DFT (LDA) gives Ag2MoBr6 in R-3 (+1% uniaxial strain along [11-20], other dimensions held) an electronic density of states near the Fermi level (within about 0.2 eV) of 0.527 states/eV per atom, an electron spin polarization in an energy window around EF of 99.82 % and a maximum atom-resolved spin moment of 1.728 μ_B.
PBE0 predicts that In2Cu2S3Te in C2, no. 5 (under an applied pressure of 4 GPa) has a calculated minimum direct band gap of 1.939 eV.
non-SCC DFTB+LJ (tight binding) gives C8H10N2 in P21/c, no. 14 (under an applied pressure of 4 GPa) a calculated minimum direct band gap of 7.922 eV.
DFT (r2SCAN) gives Ga2Se2Te in I41md, no. 109 (biaxial ε∥ = -0.5%, (100) plane) (remark: doubtful) an electron effective mass m* of 0.40 mₑ.
DFT (r2SCAN) predicts that Ce2Pt4ZnSn3 in P-4m2 has a magnetic moment per atom of 0.20 μ_B/atom.
hybrid DFT (HSE06) gives InCo2Ta in P4/mmm, no. 123 a magnetic moment per atom of 0.57 μ_B/atom.
GLLB-SC predicts that CsRbK2Sr4Bi4 in I4mm has a hole conductivity effective mass (directional harmonic mean) of 1.012 mₑ.
DFT (r2SCAN) predicts that KLiCrO4 in I-4 (+2% biaxial strain in the (001) plane) (remark: doubtful) has a hole conductivity effective mass (directional harmonic mean) of 6.670 mₑ.
hybrid DFT (HSE06) predicts that Ta3HfC3Si in R3m, no. 160 has an enthalpy of formation of -0.69 eV per atom.
SevenNet-0 (machine-learned potential) gives Au3AgO4 in P-1, no. 2 (P-1-type order, 57% pairs of dissimilar atoms) a cell volume per atom of 16.3 A^3/atom.
hybrid DFT (HSE06) gives Na2TlPO4 in I-42m a cell volume per atom of 14.8 A^3/atom.
GLLB-SC predicts that Zn6S2Te3Se in P1, no. 1 (under an applied pressure of 4 GPa) has an electron effective mass m* of 0.14 mₑ.
PBEsol+SOC gives MnFe2PtNi2 in C2/m an electronic density of states near the Fermi level (within about 0.2 eV) of 0.948 states/eV per atom, a maximum atom-resolved spin moment of 3.082 μ_B and a largest orbital moment magnitude on any atom of 0.058 μ_B.
DFT (PBEsol) gives elemental lead in Im-3m, no. 229 (under uniaxial strain of +1% in the [001] direction) an electronic density of states near the Fermi level (within about 0.2 eV) of 0.571 states/eV per atom, a mean Fermi velocity ⟨vF⟩ of 13.52 10⁵ m/s, a ΔE vs. the undeformed cell of -0.503 meV/atom and a uniaxial stress σ (positive in tension) of -0.371 GPa.
DD-r²SCANH gives C4H9NO2Se in P-1, no. 2 (under uniaxial strain of +0.5% in the [010] direction) a calculated band gap of 6.84 eV.
DFT (PBEsol) gives CuAg8 in C2/m, no. 12 ((100)-plane biaxial strain: +4.5%, cell clamped out of plane) a calculated band gap of 0.00 eV.
SCAN predicts that Pt8Al in I4/mmm (-3% uniaxial strain along [001]) has an electronic density of states near the Fermi level (within about 0.2 eV) of 0.844 states/eV per atom.
WC gives Pd3SeS5 in R3, no. 146 an electronic density of states near the Fermi level (within about 0.2 eV) of 0.347 states/eV per atom.
DFT (r2SCAN) gives Ga2ZnPo4 in Aem2, no. 39 (remark: doubtful: it includes the strain energy of another functional's geometry) a ΔE relative to the I-4 configuration of 7.183 meV/atom.
DFT (r2SCAN) predicts that ordered Al0.625Ga0.375N in C222, no. 21 (under uniaxial strain of -0.75% in the [100] direction) has an electron effective mass m* of 0.34 mₑ.
MACE-MPA-0 (machine-learned potential) predicts that ordered Ge2.5Si2.5C2 in R3m, no. 160 has an elastic stiffness c44 of 42.61 GPa, a Poisson's ratio from the Hill-averaged bulk and shear moduli of 0.326, a HV (empirical estimate) of 6.088 GPa, a longitudinal wave velocity of the polycrystalline aggregate of 6.070 km s⁻¹, a shear sound speed (polycrystalline) of 3.083 km s⁻¹ and an elastic Debye temperature θD of 413.2 K.
EAM (force field) gives Al3PtTiTa in P-3m1, no. 164 (P-3m1-type order, 62% pairs of dissimilar atoms) (remark: doubtful: it relaxed to a cell whose proportions differ from the given one's by over 8%) a bulk modulus of 115 GPa.
HSE06@PBE gives MgTe in F-43m (+1% biaxial strain in the (110) plane, other dimensions held) a calculated band gap of 3.11 eV. Measurements on unstrained MgTe (F-43m) find a band gap of 3.6 eV.
r²SCAN+SOC predicts that LuAgMo2O8 in P-3m1 (at 10 GPa) has a calculated band gap of 2.86 eV. In the lab, LuAgMo2O8 (scheelite-type, I41/a) at ambient pressure shows a band gap of 3.08 eV.